* MgHfN2 (P3m1): DFT (r2SCAN) lowest optical phonon at the zone centre (negative if imaginary) 142.5 cm⁻¹
* GaAlN2 (R3m): SCAN+rVV10 volume 10.8 Å³/atom
* SrCaLaTaO6 (Cm): hybrid DFT (HSE06) calculated smallest direct gap 5.394 eV
* Sr2AuNi2 (Immm): DFT (r2SCAN) resistivity at 300 K 22.6 μΩ cm
* BaRuPb2O6 (R-3): PBEsol+DMFT largest lasting moment of a d shell in the paramagnet 1.374 μB, largest instantaneous moment of a d shell 2.093 μB
* chalcostibite copper antimony disulfide (Pnma), -0.8% biaxial strain in the (001) plane: PET-OMat-S+D3(BJ) (machine-learned potential) lowest optical phonon at the zone centre (negative if imaginary) 26.68 cm⁻¹
* LiSnP (R-3m), on the lattice of LiSnAs: DFT (r2SCAN) mean distance to the nearest neighbour 2.669 Å, mean distance from the P site to its 7 nearest neighbours 2.688 Å
* SrCaSc4O8 (F-43m), +0.75% biaxial strain in the (110) plane: rigid-ion Morse (force field) lowest optical phonon at the zone centre (negative if imaginary) 147.6 cm⁻¹
* PtSeSO8 (Cm): DFT-LDA calculated band gap 1.74 eV
* Li4AgCl5 (R3m), +2% uniaxial strain along [1-100]: hybrid DFT (HSE06) calculated smallest direct gap 4.213 eV
* hexagonal tungsten carbide, -1.5% biaxial strain in the (11-20) plane: DFT (PBEsol) volume 10.1 Å³/atom [expt.: unstrained WC (P-6m2): volume 10.32 Å³/atom (diffraction)]
* CaCoAlSi2 (I-4m2): MACE-MPA-0 (machine-learned potential) (remark: without LO-TO splitting) highest zone-center phonon 398 cm-1